1. ScNaF4 (No. 123): GGA-PBEsol atomic volume 11.5 Å³ per atom [lab value: ScNaF4 (P31): volume 12.50 Å³/atom (293 K, diffraction)]
2. ordered NaMgP0.5As0.5 (No. 99): r²SCAN atomic volume 21.9 Å³ per atom
3. ZrAg5O3 (No. 157): PET-OMat-S (machine-learned potential) atomic volume 15.8 Å³ per atom
4. Ba4Zr3PbO12 (No. 229), -0.8% uniaxial strain parallel to [111]: GGA-PBEsol atomic volume 14.8 Å³ per atom
5. Ti3TaNb2W3Al3 (No. 44), under biaxial strain of +2% in the (001) plane: HSE atomic volume 16.6 Å³ per atom
6. Zr2VC2N (No. 139): HSE atomic volume 11.7 Å³ per atom
7. ordered Ga0.4Al0.6As (No. 8), -2.4% uniaxial strain parallel to [100]: r2SCAN+D4 atomic volume 22.3 Å³ per atom
8. Cd4SnTe5 (Imm2): r²SCAN atomic volume 37.2 Å³ per atom